First-principles data

compound  space group  system  theory  remark  result  experiment
Al₄P₂AsSb  No. 25  at 1 gigapascals  DFT-r2SCAN  -  calculated minimum direct energy gap 0.988 eV  -
RaS2  C2/c  +0.8% biaxial strain in the (001) plane  HISS  -  calculated minimum direct energy gap 3.464 eV; strain energy per atom 0.642 meV per atom; mean biaxial stress (tension positive) 0.405 GPa  -
cubic boron arsenide  -  +3% strain applied along the [001] axis  HISS  -  calculated minimum direct energy gap 4.357 eV; strain energy per atom 10.85 meV per atom; stress along the uniaxial loading direction (positive for tension) 8.699 GPa  unstrained BAs (F-43m): smallest direct gap = 4.12 eV (298 K, ellipsometry)
InGa6P5As2  R3m  -  DFT (LDA)  -  calculated minimum direct energy gap 0.246 eV  -
KH₂I  No. 59  -  HISS  -  calculated minimum direct energy gap 5.641 eV  -
GaAl₄Sb₃As₂  No. 160  -  DFT-HSE06  -  calculated minimum direct energy gap 0.599 eV  -
MgAl₂GeN₄  No. 121  -  DD-PBE0  -  calculated minimum direct energy gap 5.064 eV  -
MgZnSeTe  R3m  +1.6% biaxial strain in the (0001) plane  DSH  -  calculated minimum direct energy gap 2.848 eV  -
ScAl₃N₄  No. 156  (0001) in-plane biaxial strain of -0.5%  DFT-HSE06  -  calculated minimum direct energy gap 4.204 eV  -
monoclinic tungsten(VI) oxide  No. 14  -  DFT-HSE06  doubtful: this method may have relaxed the cell to another structure than the given one  calculated minimum direct energy gap 2.857 eV  smallest direct gap = 3.5 eV (direct optical gap, photoelectrochemical)
MgHg₂Zn₃Te₆  No. 156  -  r2SCANh  -  calculated minimum direct energy gap 1.256 eV  -
Cs₂BiOF₅  No. 107  keeping the Cs₂VOF₅ lattice  HLE17  -  calculated minimum direct energy gap 2.053 eV  -
Mg2SiO4  Cmc21  at 5 GPa  r2SCAN+D3(BJ)  -  calculated minimum direct energy gap 6.014 eV  Mg2SiO4 (forsterite, Pnma) at ambient pressure: band gap = 8.7 eV (300 K, normal-incidence specular reflectance)
CsAsS2  R-3m  -  DD-RSH-CAM  -  calculated minimum direct energy gap 2.248 eV  -
MgZn₄O₅  No. 160  -  r2SCANh  -  calculated minimum direct energy gap 2.349 eV  Zn0.8Mg0.2O (alloy, Fm-3m): smallest direct gap = 4.73 eV (film, abstract says band gap)
LiTiPtAl  No. 216  keeping the LiTiPtGa lattice  PBE0  -  calculated minimum direct energy gap 2.860 eV  -
wurtzite cadmium selenide  -  +2% biaxial strain in (101̄0), no Poisson relaxation  B1WC  -  calculated minimum direct energy gap 1.309 eV  unstrained CdSe (P63mc): band gap = 1.75 eV (298 K)
Cs₅ClI₄  No. 71  keeping the Rb₅ClI₄ lattice  DFT (LDA)  -  calculated minimum direct energy gap 3.801 eV  -
Sr₂Lu₂Cu₂Se₃S₃  No. 8  [010] axis strained by +3%, remaining dimensions unchanged  DFT-HSE06  -  calculated minimum direct energy gap 2.389 eV  -
NaLaHfO₄  No. 129  keeping the NaLaTiO₄ lattice  evGW0@r2SCAN  -  calculated minimum direct energy gap 5.688 eV  -
CsCaSb  No. 129  -  DFT-PBEsol  -  calculated minimum direct energy gap 1.853 eV  -
Li₂NaInCl₆  No. 146  (101̄0) in-plane biaxial strain of -0.8%  evGW@r2SCAN  -  calculated minimum direct energy gap 7.367 eV  -
zinc blende gallium nitride  -  -  PBEsol+D3(BJ)  -  calculated minimum direct energy gap 1.607 eV  band gap = 3.3 eV (zincblende, low temperature)
γ-CuBr  F-43m  -  DFT-HSE06  -  calculated minimum direct energy gap 2.127 eV  band gap = 3.08 eV (direct)
AgZn₂GaO₄  No. 121  -  HISS  -  calculated minimum direct energy gap 2.832 eV  -
SnHfSi₂O₈  No. 35  -  DFT-HSE06  -  calculated minimum direct energy gap 4.675 eV; direction-averaged hole mass m_h (harmonic mean) 1.779 m_0; modulus of rigidity (Hill average) 143.6 GPa; VRH Young's modulus 360.9 GPa; Poisson's ratio (Hill) 0.257; speed of sound (longitudinal, polycrystalline) 8.081 km s⁻¹  -
AgCuAl₂Te₄  No. 82  (100) in-plane biaxial strain of +2%  evGW0@r2SCAN  -  calculated minimum direct energy gap 1.966 eV  -
Ga₃AlSb₄  No. 115  -  DFT-HSE06  -  calculated minimum direct energy gap 1.016 eV  -
Ag₂CdGeS₄  No. 121  keeping the Ag₂CdSnS₄ lattice  B1WC  -  calculated minimum direct energy gap 1.414 eV  unstrained Ag2CdGeS4 (orthorhombic, Pna2_1, Pna21): band gap = 2.32 eV
Sb₂Se₂Te  No. 166  [112̄0] axis strained by -3%, remaining dimensions unchanged  HSE12s+SOC  -  calculated minimum direct energy gap 0.308 eV  -
Ti₂Sn₂O₇  No. 12  -  DFT-PBEsol  -  calculated minimum direct energy gap 0.515 eV  -
beryllium oxide  No. 136  (110) in-plane biaxial strain of +1%  MGGAC  -  calculated minimum direct energy gap 8.368 eV  unstrained BeO (wurtzite, P63mc): band gap = 10.6 eV